Computed values

According to r2SCAN, BaCu2O2 in I4_1/amd, no. 141 (+3% (110) biaxial strain) has an average volume per atom of 16.8 A^3/atom. In experiments on unstrained BaCu2O2 (I41/amd), the volume is 16.48 Å³/atom (diffraction).
According to r2SCAN, Ga2Al4N3As3 in Cm has a ΔE_f of -0.57 eV per atom.
At the rVV10 level, ScSiSe3 in P-31m, no. 162 (remark: doubtful) shows a reciprocal of the direction-averaged inverse hole effective mass of 1.209 m₀.
According to GW (G₀W₀@HSE06), ordered Hg0.5Mg0.5S0.25Se0.75 in P3m1, no. 156 has a calculated minimum direct energy gap of 1.493 eV.
At the HSE06 level, InGaCdO4 in R3m, no. 160 shows a calculated minimum direct energy gap of 2.259 eV.
According to PET-OMat-S (machine-learned potential), Lu2C in P-3m1, no. 164 has an average volume per atom of 21.0 A^3/atom.
According to optB88-vdW, Ag3VF7 in Cm, no. 8 has a maximum spin magnetic moment on a single atom of 0.962 μ_B.
At the DD-r2SCANH level, CaCdC2O6 in R-3 (on the lattice of CaMgC2O6) shows a calculated minimum direct energy gap of 9.196 eV.